{"formula": "CuAlSTe", "sg": "#25", "xc": "hybrid DFT (HSE06)", "atomic volume [Å³ per atom]": 22.7}
{"formula": "MgHgCdS3", "sg": "#156", "xc": "DFT-PBEsol", "min. optical phonon freq. at Γ (imag. as negative) [cm^-1]": 19.98}
{"formula": "AgCdSbS4", "sg": "#1", "xc": "EV93", "directionally averaged hole effective mass (harmonic mean) [m0]": 4.932}
{"formula": "NaLaSi2O6", "sg": "#123", "xc": "SevenNet-l3i5 (machine-learned potential)", "min. optical phonon freq. at Γ (imag. as negative) [cm^-1]": -161.6}
{"formula": "C4H2N2O4", "sg": "#14", "case": "at 1.5 GPa", "xc": "HSEsol", "computed electronic band gap [eV]": 3.67}
{"formula": "CoNiAgCu", "sg": "#25", "xc": "DFT (r2SCAN)", "formation energy from the elements [eV per atom]": 0.27}
{"formula": "Cs2SiH6", "sg": "#225", "case": "+2% uniaxial strain along [001], other dimensions held", "xc": "PET-OMAD-S (machine-learned potential)", "E_strain [meV atom⁻¹]": 0.495, "tension-positive uniaxial stress [GPa]": 0.500}
{"formula": "K2NiCl5", "sg": "#107", "case": "on the lattice of Rb2NiCl5", "xc": "HISS", "highest spin magnetic moment among all atomic sites [Bohr magnetons]": 1.028}
{"formula": "MoMnFeZn", "sg": "#216", "xc": "WC", "formation energy from the elements [eV per atom]": 0.09}
{"formula": "orthorhombic BaSi2", "sg": "Pnma", "case": "at 2 GPa", "xc": "DFT-PBEsol", "computed lowest direct band-gap energy E_dir [eV]": 0.607, "measured": "BaSi2 (Pnma): smallest direct gap = 1.39 eV (film, 500 nm, 295 K, direct absorption edge from photocurrent spectrum)"}
{"formula": "TiZr2N", "sg": "#71", "xc": "MACE-MPA-0 (machine-learned potential)", "min. optical phonon freq. at Γ (imag. as negative) [cm^-1]": 143.1}
{"formula": "GaBN2", "sg": "#156", "case": "-1% biaxial strain in the (0001) plane", "xc": "hybrid DFT (HSE06)", "computed electronic band gap [eV]": 4.71}
{"formula": "Ag5FI4", "sg": "#139", "xc": "DFT (r2SCAN)", "conduction-band effective mass [m0]": 0.22}
{"formula": "Ti3ZrC3", "sg": "Cmcm", "case": "on the lattice of Ti3VC3", "xc": "SOGGA", "DOS within ~0.4 eV of E_F [states/eV per atom]": 0.393}
{"formula": "MnRh2S4", "sg": "#227", "xc": "vdW-DF2", "conduction-band effective mass [m0]": 0.42}
{"formula": "HfTiGe", "sg": "#129", "xc": "PBEsol+DMFT", "maximum PM-phase persistent d-shell moment [Bohr magnetons]": 0.295, "largest equal-time local magnetic moment of any d shell [Bohr magnetons]": 1.657, "quasiparticle mass enhancement 1/Z": 1.233}
{"formula": "PtPdCd4", "sg": "#123", "xc": "DFT-PBEsol", "DOS within ~0.2 eV of E_F [states/eV per atom]": 0.300}
{"formula": "V3Re2Al", "sg": "P4/mmm", "case": "on the lattice of V3Ta2Al", "xc": "SOGGA", "DOS within ~0.2 eV of E_F [states/eV per atom]": 1.011, "spin polarisation near the Fermi level [%]": 19.38, "highest spin magnetic moment among all atomic sites [Bohr magnetons]": 0.369}
{"formula": "Ir2CoPdSi2", "sg": "#156", "case": "-3% biaxial strain in the (0001) plane", "xc": "r2SCAN+rVV10", "DOS within ~0.4 eV of E_F [states/eV per atom]": 0.501, "spin polarisation near the Fermi level [%]": -30.47, "highest spin magnetic moment among all atomic sites [Bohr magnetons]": 1.719, "E_strain [meV atom⁻¹]": 28.08, "half-trace of the in-plane stress tensor (compression negative) [GPa]": -10.77}
{"formula": "D022 NbAl3", "sg": "#139", "case": "+1% biaxial strain in the (110) plane", "xc": "HISS", "computed electronic band gap [eV]": 0.00, "measured": "unstrained NbAl3 (phase not stated): band gap = 0 eV (metallic, no gap)"}
{"formula": "BaPb5O6", "sg": "C2/m", "xc": "DFT-PBEsol", "conduction-band effective mass [m0]": 0.21}
{"formula": "Au2CuSb", "sg": "#123", "case": "on the lattice of Au2CuBi", "xc": "AM05", "mean Fermi speed [10⁵ m/s]": 8.181}
{"formula": "Ba2CuB2O6", "sg": "R-3m", "xc": "PBEsol+DMFT", "computed electronic band gap [eV]": 4.59}
{"formula": "BeRuSi", "sg": "#107", "xc": "PBEsol+DMFT", "maximum PM-phase persistent d-shell moment [Bohr magnetons]": 0.000, "largest equal-time local magnetic moment of any d shell [Bohr magnetons]": 1.358}
{"formula": "Sr2FePtO6", "sg": "#148", "xc": "DFT (r2SCAN)", "calculated density [g/cm^3]": 7.085, "average nearest-neighbor distance ⟨d_NN⟩ [Å]": 2.100, "length of lattice vector a [Å]": 5.596, "c-axis lattice parameter [Å]": 13.54, "average distance from the Sr site to its 3 nearest neighbors [Å]": 2.571}
{"formula": "C4H12Si", "sg": "#62", "xc": "DD-PBE0", "computed electronic band gap [eV]": 9.55}
{"formula": "Cu12Zn3Sn", "sg": "#123", "case": "on the lattice of Ag12Zn3Sn", "xc": "DFT (r2SCAN)", "DOS within ~0.4 eV of E_F [states/eV per atom]": 0.344}
{"formula": "Pb2Sc2O5", "sg": "P4/mmm", "case": "on the lattice of Ba2Sc2O5", "xc": "DFT (r2SCAN)", "directionally averaged hole effective mass (harmonic mean) [m0]": 0.779}
{"formula": "BaScCuS3", "sg": "Cmcm", "xc": "DFT-PBEsol", "computed lowest direct band-gap energy E_dir [eV]": 0.942, "measured": "band gap = 2.06 eV (powder, diffuse reflection spectroscopy)"}
{"formula": "Mo", "sg": "#139", "xc": "hybrid DFT (HSE06)", "computed electronic band gap [eV]": 0.00, "measured": "Mo (phase not stated): band gap = 0 eV (a metal, no gap)"}
{"formula": "NiAgCu2", "sg": "#10", "xc": "SCAN", "formation energy from the elements [eV per atom]": 0.18}
{"formula": "KAg2PCl6", "sg": "R3", "case": "+1% biaxial strain in the (0001) plane", "xc": "r2SCAN50", "computed lowest direct band-gap energy E_dir [eV]": 6.837}